Simulation summary

| compound | symmetry | case | theory | remark | result | observed |
|---|---|---|---|---|---|---|
| GdAg3Si2 | P6/mmm | - | MACE-MPA-0 (machine-learned potential) | without LO-TO splitting | highest phonon wavenumber at q = 0 (without LO–TO splitting) 260 cm^-1 | - |
| Cs2LaYZn2Te6 | C2/m | +1% [001] uniaxial strain | GGA-PBE | - | unit-cell parameter a 17.25 angstrom; b lattice parameter 4.514 angstrom; lattice parameter c 12.11 angstrom; density 4.896 g/cm3; average nearest-neighbor distance ⟨dNN⟩ 2.979 angstrom; d_min(Zn–first shell) 2.666 angstrom | - |
| RhCo3Si4 | R3 | - | GGA-PBE | doubtful | modulus of rigidity (Hill average) 100.8 GPa; Young's modulus (Voigt–Reuss–Hill average) 261.6 GPa; single-crystal elastic constant C11 346.2 GPa; single-crystal elastic constant C12 144.4 GPa; single-crystal elastic constant C13 146.9 GPa; single-crystal elastic constant C33 370.1 GPa | - |
| Cs2Nb2I3Br3 | Amm2 | +1% isotropic strain within the (001) plane | LDA | without LO-TO splitting | highest phonon wavenumber at q = 0 (without LO–TO splitting) 294 cm^-1 | - |
| BaHgSe2 | R-3m | - | SevenNet-l3i5 (machine-learned potential) | - | formation energy from the elements -1.08 eV atom⁻¹ | - |
| AgMnO2 | P63/mmc | - | r²SCAN | - | DOS within ~0.2 eV of EF 0.410 states/eV per atom; electron spin polarization in an energy window around EF 100 %; maximum spin magnetic moment on a single atom 3.453 μB | - |
| GeSiN2O | Cm | - | GGA-PBEsol | - | average volume per atom 12.9 Å³ per atom | - |
| TaW6 | I4/mmm | - | PET-MAD-S 1.6 (machine-learned potential) | without LO-TO splitting | highest phonon wavenumber at q = 0 (without LO–TO splitting) 198 cm^-1 | - |
| Al2Cu | P-3m1 | +0.5% [1-100] uniaxial strain | GGA-PBEsol | without LO-TO splitting | highest phonon wavenumber at q = 0 (without LO–TO splitting) 347 cm^-1 | - |
| Mn4AuZn3 | P4/mmm | - | GGA-PBE | - | net spin moment 1.74 μ_B/atom | - |
| ordered Sn0.25Ge0.75I2 | P-6m2 | - | PET-OMat-S (machine-learned potential) | doubtful: it includes the strain energy of another functional's geometry | formation energy from the elements -0.40 eV atom⁻¹ | - |
| ordered MnS0.5Te0.5 | P3m1 | - | r²SCAN | not the ground state | maximum spin magnetic moment on a single atom 4.516 μB | - |
| BaPbTi2O6 | P4mm | - | GGA-PBE | - | lowest optical-branch frequency at the BZ center (negative for an imaginary mode) 83.86 cm^-1; mean electronic dielectric constant ε∞ 5.625; mean long-wavelength refractive index 2.372; signed birefringence (nε − nω) -0.145 | - |
| PbSi5 | P3m1 | - | GGA-PBEsol | without LO-TO splitting | highest phonon wavenumber at q = 0 (without LO–TO splitting) 469 cm^-1 | - |
| ordered Mg0.125Zn0.875O | P3m1 | - | SevenNet-0 (machine-learned potential) | - | formation energy from the elements -1.62 eV atom⁻¹ | - |
| Cd3Hg2S3Se2 | R3m | -1% isotropic strain within the (0001) plane | PBEsol+D3 | - | average volume per atom 25.0 Å³ per atom | - |
| ordered TiGa0.5Al0.5 | P4/mmm | +3% [110] uniaxial strain | r²SCAN | - | DOS within ~0.2 eV of EF 0.740 states/eV per atom; mean Fermi velocity ⟨vF⟩ 3.945 10⁵ m/s | - |
| ordered Mg0.5Zn0.5O | P3m1 | - | mBJ | - | calculated Eg 3.35 eV | Mg0.5Zn0.5O (alloy): band gap 4.5 eV (film) |
| Ca2TiPtO6 | C2/m | +1% isotropic strain within the (010) plane | GGA-PBEsol | doubtful | direction-averaged hole mass mh (harmonic mean) 2.880 m_0 | - |
| ZnIn2SnO6 | P-6m2 | - | MACE-MPA-0 (machine-learned potential) | - | formation energy from the elements -1.56 eV atom⁻¹ | - |
| L1₁-ordered PtCu | - | +0.5% isotropic strain within the (0001) plane | GGA-PBE | doubtful | DOS within ~0.2 eV of EF 0.449 states/eV per atom | - |
| MgPbSSe | P3m1 | - | HSE06@PBE | - | calculated lowest direct band-gap energy E_dir 2.353 eV | - |
| rock-salt KBr | Fm-3m | at 1 GPa | LDA | - | average volume per atom 30.8 Å³ per atom | KBr (Fm-3m) at ambient pressure: volume 35.69 Å³/atom (diffraction) |
| clinopyroxene MgGeO3 | C2/c | +2.4% uniaxial strain along [001] | GGA-PBEsol | - | unit-cell parameter a 9.577 angstrom; b lattice parameter 8.871 angstrom; lattice parameter c 5.296 angstrom; density 4.360 g/cm3; first-shell Ge bond distance (max.) 1.828 angstrom; average Poisson strain -0.560 % | MgGeO3 (C2/c): a = 9.604, b = 8.937, c = 5.16 Å (298 K, X-ray powder diffraction, on the paper's own axes); unstrained MgGeO3 (ilmenite, R-3): density 4.97 g/cm³ |